Calculated properties

hexagonal VHI (P6₃/mmc)
functional: PBE
magnetization M: 1.00 Bohr magnetons per atom

marcasite-type ruthenium diantimonide (Pnnm)
functional: PBE
G_VRH: 77.84 GPa
E_VRH: 190.8 GPa
ν_H: 0.226
polycrystalline P-wave velocity: 5.021 km/s
v_t (polycrystal): 2.988 km/s
Θ_D (elastic): 352.1 K
experiment: Debye temperature 359 K (single crystal, calorimetric, specific heat)